First-principles data

When FeAlO3 (Pna21) at ambient pressure is measured, the volume is 9.85 Å³/atom (298 K, diffraction).
Q: What does PBEsol+U give for FeAlO3 (space group R32) (at 6 gigapascals)?
A: The volume is 9.0 Å³/atom.

Q: What does PET-OMat-S (machine-learned potential) give for PbSiCSn (space group P3m1)?
A: The elastic constant C11 is 90.83 GPa, the elastic constant C12 is 38.92 GPa, the elastic constant C13 is 38.88 GPa, the elastic constant C33 is 66.27 GPa and the elastic constant C44 is -0.25 GPa.